DFT results

Crystal & Space group & Case & Functional & Remark & Result & measured \\
\hline
trigonal Ti$_3$TaSe$_8$ & P-3m1 & neutral Se vacancy defect (VSe) (site 2 of 4), calculated in a cell of 36 atoms & PBE+D3(BJ) & - & average outward displacement of the defect's nearest neighbors 0.271 angstrom; largest host-atom relaxation distance 0.300 angstrom & - \\
4H-carborundum & - & P atom occupying a C lattice site (PC) (site 1 of 2), 1/16 substitution & SevenNet-0 (machine-learned potential) & - & energy of substitution 1.75 eV & - \\
trigonal ZnMgO$_2$ & P3m1 & - & TPSS & - & calculated largest eigenvalue gap in the neighborhood of the Fermi level 1.944 eV; calculated ε(lowest unoccupied) − ε(highest occupied) 1.944 eV & ZnMgO2 (alloy, P63mc): band gap 4.5 eV (film) \\
cubic AgLiTe(110) surface & F-43m & 9.2 Å slab & HSE06@PBE & - & ionization potential (IP) 4.84 eV & - \\
beta-Zr$_2$N$_2$S & - & neutral Zr vacancy defect (VZr), calculated in a cell of 40 atoms & PBE & doubtful: the moment doesn't fit the electron count, so bands are partly filled on this k-mesh & net magnetic moment of the simulation cell (spin only) 2.185 μB; maximum local spin moment 0.432 μB & - \\
monoclinic MnVSi$_4$ & C2/m & - & LDA & - & calculated band-gap energy 0.00 eV & - \\
diamond cubic elemental silicon & Fd-3m & neutral Li interstitial (Li$_\text{i}$), 54-atom supercell, referenced to the pure elements & LDA & doubtful: it includes the strain energy of another functional's geometry & E$_{form}$ -0.03 eV & - \\
BiTeI & P3m1 & sheet, 2 layers & HSEsol & - & calculated band-gap energy 1.64 eV & bulk BiTeI (P3m1): optical gap 0.46 eV (E parallel to c, possibly direct transition) \\
tetragonal SnSi$_3$Ge$_4$ & I-42m & - & rSCAN & - & calculated band-gap energy 0.70 eV & - \\
trigonal In$_3$P$_2$As(11-20) surface & P3m1 & 8.3 Å slab & PBE & - & ionization potential (IP) 5.02 eV & - \\
AgCuAl6 & Pmmm & Zn substituting for Cu, 1 in 4 & vdW-DF & doubtful: it includes the strain energy of another functional's geometry & energy of substitution 0.18 eV & - \\
trigonal Mo$_4$S$_5$SeTe$_2$ & P3m1 & Bi atom occupying a Mo lattice site (BiMo) (site 3 of 4), x_Bi = 25% & PBE+D3(BJ) & doubtful & net magnetic moment of the simulation cell (spin only) 0.130 μB; maximum local spin moment 0.033 μB & - \\
tetragonal niobium monophosphide & I4$_1$md & neutral Li interstitial (Li$_\text{i}$), calculated in a cell of 36 atoms & PBEsol & - & largest host-atom relaxation distance 0.168 angstrom & - \\
orthorhombic TiHfSi$_2$ & Pmc2$_1$ & - & LDA & - & density of states within about 0.2 eV of the Fermi energy 0.275 states/eV per atom & - \\
Na4SeSO8 & F222 & - & LDA & - & ΔE$_{mix}$ vs. Fddd Na$_2$SO$_4$ and Fddd Na$_2$SeO$_4$ 3.524 meV/atom & - \\
rhombohedral Mo$_3$W(0001) surface & R-3m & 5.5 Å slab & PBE & - & density of states within about 0.2 eV of the Fermi energy 1.106 states/eV per atom & - \\
trigonal Nb$_2$TaCN$_2$ & P3m1 & Mo atom occupying a Nb lattice site (MoNb) (next to 6 N), 1/8 substitution & r2SCAN & - & unit cell dimension a 2.973 angstrom; unit-cell edge length c 8.606 angstrom; average of the 6 shortest interatomic distances from the doping site 2.203 angstrom; volume change per atom -0.619 % & - \\
hexagonal palladium monoselenide(11-20) surface & P6$_3$/mmc & 5.7 Å slab & PBEsol & - & E$_{surf}$ 0.63 J m-2 & - \\
monoclinic AlCu$_5$(001) surface & P2/m & 6.3 Å slab & PBE & - & nearest-neighbor distance averaged over all atoms 2.566 angstrom; geometric slab thickness excluding atomic radii 4.191 angstrom; shortest nearest-neighbor distance 2.565 angstrom & - \\
hexagonal lithium iodate & P6$_3$ & - & WC & doubtful: it includes the strain energy of another functional's geometry & enthalpy of formation -0.85 eV/atom & formation enthalpy -122.35 kcal/mol (298 K) \\
monoclinic ZnCd$_2$Cl$_6$ & C2/m & 2D sheet, 1 layer thick & HSE06@PBE & - & conduction band minimum below the vacuum level 3.50 eV & - \\
rhombohedral scandium sesquioxide & R-3c & Sn atom occupying a Sc lattice site (SnSc), x_Sn = 25% & PBE0 & - & calculated largest eigenvalue gap in the neighborhood of the Fermi level 2.663 eV; calculated ε(lowest unoccupied) − ε(highest occupied) 1.101 eV; net magnetic moment of the simulation cell (spin only) 0.994 μB; maximum local spin moment 0.362 μB & undoped Sc2O3 (Ia-3): band gap 6.3 eV \\
LuYNi2In & Amm2 & - & MACE-MPA-0 (machine-learned potential) & - & lowest zone-centre optic mode frequency (negative when imaginary) 78.42 cm⁻¹ & - \\
L12-ordered PdFe$_3$(111) surface & - & 6.4 Å slab & r²SCAN+rVV10 & doubtful: it includes the strain energy of another functional's geometry & E$_{surf}$ 2.28 J m-2 & - \\